First-principles data

KF (potassium fluoride) [#225] by PBE → one-third of the trace of the high-frequency dielectric tensor 1.955, n_avg (long-wavelength limit, mean over directions) 1.398, linear birefringence (e-ray index minus o-ray index) 0.000 [lab value: electronic permittivity = 1.85 (square of refractive index), refractive index = 1.35 (cubic, at 589 nm)]
CuCsO [#63] by PBEsol (remark: doubtful) → one-third of the trace of the high-frequency dielectric tensor 4.245, n_avg (long-wavelength limit, mean over directions) 2.060
VK2AsO6 [#225], under 9 GPa by PBE (remark: doubtful) → one-third of the trace of the high-frequency dielectric tensor 8.255, n_avg (long-wavelength limit, mean over directions) 2.873
ordered Sn0.5Si0.5O2 [#109] by PBE → one-third of the trace of the high-frequency dielectric tensor 4.071, n_avg (long-wavelength limit, mean over directions) 2.018, linear birefringence (e-ray index minus o-ray index) 0.083
cubic zinc sulfide, -1.6% [110] uniaxial strain by RPBE → one-third of the trace of the high-frequency dielectric tensor 5.764, n_avg (long-wavelength limit, mean over directions) 2.401 [lab value: unstrained ZnS (cubic, F-43m): refractive index = 2.35 (at 633 nm, bulk); unstrained ZnS (zincblende, F-43m): electronic permittivity = 5.35]
Al2GaSb3 [#44] by PBEsol (remark: doubtful) → one-third of the trace of the high-frequency dielectric tensor 13.99, n_avg (long-wavelength limit, mean over directions) 3.740
Na4MgTe2Cl2 [I4/mmm], -2.25% uniaxial strain along [110], other dimensions held by PBE (remark: doubtful) → one-third of the trace of the high-frequency dielectric tensor 4.569
wurtzite gallium nitride [#186], in the unit cell of AlN by PBEsol → one-third of the trace of the high-frequency dielectric tensor 5.522, n_avg (long-wavelength limit, mean over directions) 2.350, linear birefringence (e-ray index minus o-ray index) 0.021 [lab value: unstrained GaN (P63mc): electronic permittivity = 5.3; unstrained GaN (hexagonal, P63mc): refractive index = 2.4]
Cd2SSe [P3m1] by PBE (remark: doubtful) → one-third of the trace of the high-frequency dielectric tensor 7.095, n_avg (long-wavelength limit, mean over directions) 2.664 [lab value: Cd2SSe (alloy, P63mc): refractive index = 2.35 (film, transmission)]
beta-magnesium arsenide, (10-10) biaxial strain, ε = -2% by PBEsol (remark: doubtful) → one-third of the trace of the high-frequency dielectric tensor 11.14, n_avg (long-wavelength limit, mean over directions) 3.338
ordered Sn0.5Si0.5C [#186] by PBEsol → one-third of the trace of the high-frequency dielectric tensor 8.459
CaSe (calcium selenide) [#225], in the unit cell of CaS by PBE → one-third of the trace of the high-frequency dielectric tensor 5.993, n_avg (long-wavelength limit, mean over directions) 2.448, linear birefringence (e-ray index minus o-ray index) 0.000 [lab value: unstrained CaSe (B1, Fm-3m): refractive index = 2.274 (at 589 nm); unstrained CaSe (rock-salt, Fm-3m): electronic permittivity = 5.1]